BaSn3S4 (Pm) by r2SCAN+rVV10, harmonic => min. optical phonon freq. at Γ (DFT-r2SCAN, neg. if imag.) 49 cm-1, highest Γ-point phonon frequency without LO-TO splitting (r2SCAN) 318 cm-1, lowest phonon frequency at cell-doubling wave vectors from r2SCAN (negative values denote imaginary modes) 24 cm-1, r2SCAN imaginary soft-mode frequency (most negative value, 0 if none) 0 cm-1, highest r2SCAN phonon frequency 325 cm-1, mode-averaged phonon frequency ω_avg from the r2SCAN meta-GGA 148 cm-1
B4C (Cm) by r2SCAN, harmonic => min. optical phonon freq. at Γ (DFT-r2SCAN, neg. if imag.) 390 cm-1, highest Γ-point phonon frequency without LO-TO splitting (r2SCAN) 1620 cm-1, lowest phonon frequency at cell-doubling wave vectors from r2SCAN (negative values denote imaginary modes) 260 cm-1, r2SCAN imaginary soft-mode frequency (most negative value, 0 if none) 0 cm-1, highest r2SCAN phonon frequency 1651 cm-1, mode-averaged phonon frequency ω_avg from the r2SCAN meta-GGA 751 cm-1; vs measured: B4C (alloy, R-3m): highest zone-centre phonon 1590 cm⁻¹ (infrared spectroscopy)
B2 NiSi (Pm-3m) by r2SCAN, harmonic => min. optical phonon freq. at Γ (DFT-r2SCAN, neg. if imag.) 241 cm-1, highest Γ-point phonon frequency without LO-TO splitting (r2SCAN) 241 cm-1, lowest phonon frequency at cell-doubling wave vectors from r2SCAN (negative values denote imaginary modes) 54 cm-1, r2SCAN imaginary soft-mode frequency (most negative value, 0 if none) 0 cm-1, highest r2SCAN phonon frequency 376 cm-1, mode-averaged phonon frequency ω_avg from the r2SCAN meta-GGA 208 cm-1; vs measured: NiSi (Pnma): highest zone-centre phonon 398 cm⁻¹ (film, Raman scattering at room temperature)
Ti3ZnC2 MAX phase, element: Zn, at: M by r2SCAN, harmonic => min. optical phonon freq. at Γ (DFT-r2SCAN, neg. if imag.) 55 cm-1, highest Γ-point phonon frequency without LO-TO splitting (r2SCAN) 665 cm-1, lowest phonon frequency at cell-doubling wave vectors from r2SCAN (negative values denote imaginary modes) 34 cm-1, r2SCAN imaginary soft-mode frequency (most negative value, 0 if none) 0 cm-1, highest r2SCAN phonon frequency 710 cm-1, mode-averaged phonon frequency ω_avg from the r2SCAN meta-GGA 362 cm-1
Y4Al2O (I4/mmm), element: O by r2SCAN, harmonic => min. optical phonon freq. at Γ (DFT-r2SCAN, neg. if imag.) 93 cm-1, highest Γ-point phonon frequency without LO-TO splitting (r2SCAN) 443 cm-1, lowest phonon frequency at cell-doubling wave vectors from r2SCAN (negative values denote imaginary modes) 38 cm-1, r2SCAN imaginary soft-mode frequency (most negative value, 0 if none) 0 cm-1, highest r2SCAN phonon frequency 480 cm-1, mode-averaged phonon frequency ω_avg from the r2SCAN meta-GGA 183 cm-1
Y6IrS5 (C2/m) by r2SCAN, harmonic => min. optical phonon freq. at Γ (DFT-r2SCAN, neg. if imag.) 101 cm-1, highest Γ-point phonon frequency without LO-TO splitting (r2SCAN) 280 cm-1, lowest phonon frequency at cell-doubling wave vectors from r2SCAN (negative values denote imaginary modes) 59 cm-1, r2SCAN imaginary soft-mode frequency (most negative value, 0 if none) 0 cm-1, highest r2SCAN phonon frequency 281 cm-1, mode-averaged phonon frequency ω_avg from the r2SCAN meta-GGA 178 cm-1
Nb3Zn3N (Fd-3m) by r2SCAN, harmonic => min. optical phonon freq. at Γ (DFT-r2SCAN, neg. if imag.) 93 cm-1, highest Γ-point phonon frequency without LO-TO splitting (r2SCAN) 572 cm-1, lowest phonon frequency at cell-doubling wave vectors from r2SCAN (negative values denote imaginary modes) 80 cm-1, r2SCAN imaginary soft-mode frequency (most negative value, 0 if none) 0 cm-1, highest r2SCAN phonon frequency 572 cm-1, mode-averaged phonon frequency ω_avg from the r2SCAN meta-GGA 225 cm-1
Tl4Si5O12 (C2/c) by r2SCAN, harmonic => min. optical phonon freq. at Γ (DFT-r2SCAN, neg. if imag.) -10 cm-1, highest Γ-point phonon frequency without LO-TO splitting (r2SCAN) 1179 cm-1, lowest phonon frequency at cell-doubling wave vectors from r2SCAN (negative values denote imaginary modes) -12 cm-1, highest r2SCAN phonon frequency 1190 cm-1
BiClF2 (P2_1/m) by r2SCAN+rVV10, harmonic => min. optical phonon freq. at Γ (DFT-r2SCAN, neg. if imag.) 30 cm-1, highest Γ-point phonon frequency without LO-TO splitting (r2SCAN) 383 cm-1, lowest phonon frequency at cell-doubling wave vectors from r2SCAN (negative values denote imaginary modes) 23 cm-1, r2SCAN imaginary soft-mode frequency (most negative value, 0 if none) 0 cm-1, highest r2SCAN phonon frequency 434 cm-1, mode-averaged phonon frequency ω_avg from the r2SCAN meta-GGA 193 cm-1
La2Al7 (P-3m1) by r2SCAN, harmonic => min. optical phonon freq. at Γ (DFT-r2SCAN, neg. if imag.) 99 cm-1, highest Γ-point phonon frequency without LO-TO splitting (r2SCAN) 329 cm-1, lowest phonon frequency at cell-doubling wave vectors from r2SCAN (negative values denote imaginary modes) 75 cm-1, r2SCAN imaginary soft-mode frequency (most negative value, 0 if none) 0 cm-1, highest r2SCAN phonon frequency 340 cm-1, mode-averaged phonon frequency ω_avg from the r2SCAN meta-GGA 196 cm-1
KZn4P3 (R-3m) by r2SCAN, harmonic => min. optical phonon freq. at Γ (DFT-r2SCAN, neg. if imag.) 50 cm-1, highest Γ-point phonon frequency without LO-TO splitting (r2SCAN) 327 cm-1, lowest phonon frequency at cell-doubling wave vectors from r2SCAN (negative values denote imaginary modes) 15 cm-1, r2SCAN imaginary soft-mode frequency (most negative value, 0 if none) 0 cm-1, highest r2SCAN phonon frequency 365 cm-1, mode-averaged phonon frequency ω_avg from the r2SCAN meta-GGA 175 cm-1
LaAuTl2 (I4/mmm) by r2SCAN, harmonic => min. optical phonon freq. at Γ (DFT-r2SCAN, neg. if imag.) 34 cm-1, highest Γ-point phonon frequency without LO-TO splitting (r2SCAN) 114 cm-1, lowest phonon frequency at cell-doubling wave vectors from r2SCAN (negative values denote imaginary modes) 11 cm-1, r2SCAN imaginary soft-mode frequency (most negative value, 0 if none) 0 cm-1, highest r2SCAN phonon frequency 118 cm-1, mode-averaged phonon frequency ω_avg from the r2SCAN meta-GGA 65 cm-1